Simulation summary

r2SCAN predicts that NiAs-type MgTe has a lowest ω_opt(Γ) (< 0 if imaginary) of 92.67 cm⁻¹, an orientationally averaged electronic relative permittivity εr,∞ of 7.585 and an orientationally averaged refractive index in the long-wavelength limit of 2.754.
PBE predicts that CaCl2-type VO₂ has a magnetic moment of 0.3 Bohr magnetons per atom.
MACE-MPA-0 (machine-learned potential) predicts that CsRbMnF₆ (F4̄3m) has a V/N of 20 Å³ per atom.
PBE+U gives LaCo2Bi2O7 (Cmc21) a cell parameter a of 20.32 Å, a lattice constant b of 5.422 Å and a c-axis lattice parameter of 5.988 Å.
PBE+D3 gives Al₂In₂BiAs₂Sb (Pmm2) (-1% [010] uniaxial strain) a strain-induced change in total energy of 0.746 meV atom⁻¹ and a uniaxial stress σ (positive in tension) of -0.683 GPa.
HSEsol predicts that pyrochlore Yb₂Ti₂O₇ (under biaxial strain of +1.5% in the (001) plane) (remark: 4f levels left out) has a theoretical bandgap of 4.0 eV.
PBEsol predicts that SrTiO3 (P4mm) (+1.6% biaxial strain in the (001) plane) (remark: without LO-TO splitting) has a highest Γ-point phonon frequency of 535 cm⁻¹. In the lab, unstrained SrTiO3 (cubic perovskite, Pm-3m) shows a highest zone-centre phonon of 544 cm⁻¹ (single crystal, 300 K, infrared ellipsometry).
PBEsol gives RuFe₃Sn₄ (R3) a magnetic moment of 0.6 Bohr magnetons per atom.
MACE-MPA-0 (machine-learned potential) gives In₃PSb₂ (Imm2) (-0.75% [100] uniaxial strain) a strain-induced change in total energy of 0.318 meV atom⁻¹ and a uniaxial stress σ (positive in tension) of -0.419 GPa.
r2SCAN predicts that W3Mo5N8 (P-6m2) (-0.75% uniaxial strain along [0001]) has an average lateral strain of 0.187 %.
GFN1-xTB (tight binding) gives MoSSe (Cm) (under biaxial strain of +1% in the (100) plane) (remark: doubtful: it relaxed to a cell whose proportions differ from the given one's by over 8%) a harmonic mean of the directional hole effective masses of 1.250 m0, a strain-induced change in total energy of 1.980 meV atom⁻¹ and an average in-plane normal stress (+ tensile, − compressive) of 1.637 GPa.
PBEsol+U gives LuAgV₄O₁₂ (P1̄) a theoretical smallest direct gap of 1.740 eV.
PBEsol predicts that Li₂Eu (Fd3̄m) has a D(E) averaged from about 0.2 eV below to about 0.2 eV above EF of 0.913 states/eV per atom, a spin polarization near EF of 49.68 % and a largest atomic spin magnetic moment of 6.741 μ_B.
PBE+D3(BJ) predicts that CdSn₃O₄ (Pmm2) has a V/N of 17 Å³ per atom.
CHGNet 0.3.0 (machine-learned potential) gives FeGe₂ (Fmmm) (under biaxial strain of -1% in the (110) plane) a strain-induced change in total energy of 0.949 meV atom⁻¹ and an average in-plane normal stress (+ tensile, − compressive) of -1.061 GPa.
HSE06@PBE predicts that Mg₂Cd₂CaZnS₆ (Cm) has a theoretical smallest direct gap of 3.095 eV.
PW91 gives ordered SnS₁.₇₅Se₀.₂₅ (R3m) (under biaxial strain of +3.6% in the (0001) plane) an average electron effective mass of 0.23 m0.
vdW-DF2 predicts that Ti4ZnPbC2 (P-6m2) has a formation energy of -0.5 eV per atom.
r2SCAN predicts that HfZrNbN₃ (I4mm) (under biaxial strain of +1% in the (110) plane) (remark: doubtful: the average over energy may be far from the value at the Fermi level itself, and can even change the other way) has a D(E) averaged from about 0.2 eV below to about 0.2 eV above EF of 0.315 states/eV per atom.
PBE gives LaBiAl₂O₆ (I4̄2m) a crystal density of 7.479 g/cc, an average nearest-neighbor distance of 2.035 Å, a cell parameter a of 5.367 Å, a c-axis lattice parameter of 7.675 Å and a mean Bi-site bond distance (CN = 4) of 2.477 Å.
r2SCAN predicts that SrO₂ (I4/mmm) has a V/N of 14 Å³ per atom. Experimentally, SrO2 (I4/mmm) has a volume of 13.76 Å³/atom (diffraction).
PBEsol gives rock-salt ScN (uniaxial strain ∥ [001]: +1.5%, transverse dimensions constant) a lowest ω_opt(Γ) (< 0 if imaginary) of 252.9 cm⁻¹.
PBE+D2 predicts that L21 Co₂MnSi has a magnetic moment of 1.2 Bohr magnetons per atom. Measurements on it find a saturation moment per atom of 1.242 μB (L2_1 Heusler, 5 K, SQUID magnetometry).
PET-OMAD-S (machine-learned potential) gives SrGa₂ (P6/mmm) a V/N of 25 Å³ per atom.
PBE+D3(BJ) gives TaNb₂VO₁₀ (Pm) (+0.75% [100] uniaxial strain) a strain-induced change in total energy of 0.306 meV atom⁻¹ and a uniaxial stress σ (positive in tension) of 1.171 GPa.
PBEsol gives Ta2Nb4C3 (C2/m) (C2/m order with 50% unlike pairs) a D(E) averaged from about 0.2 eV below to about 0.2 eV above EF of 0.332 states/eV per atom.
PBE gives TiVSi2 (Cmmm) a V/N of 14 Å³ per atom.
PBE+D3(BJ) predicts that CuSnO2 (P4mm) has a crystal density of 5.828 g/cc, an average nearest-neighbor distance of 2.032 Å, a cell parameter a of 3.847 Å and a mean Cu-site bond distance (CN = 4) of 1.955 Å.
r2SCAN gives MgSiAs₂O₈ (Amm2) (-2% [010] uniaxial strain) a V/N of 11 Å³ per atom.
PBE predicts that LiCuCl₂ (R3̄m) (at p = 3 GPa) has a theoretical bandgap of 2.0 eV.
PBE predicts that ordered WS₁.₂₅Se₀.₇₅ (Cm) (Cm-ordered, unlike-pair fraction 25%) (remark: doubtful: it includes the strain energy of another functional's geometry) has an energy difference ΔE with respect to the Cm arrangement having 35% dissimilar-atom pairs of -1.464 meV atom⁻¹.
HSE06 gives wurtzite ZnTe (P63mc) a theoretical bandgap of 2.1 eV. In the lab, ZnTe (P63mc) shows a band gap of 2.3 eV (nanostructure, micro-photoluminescence of single nanowires at room temperature).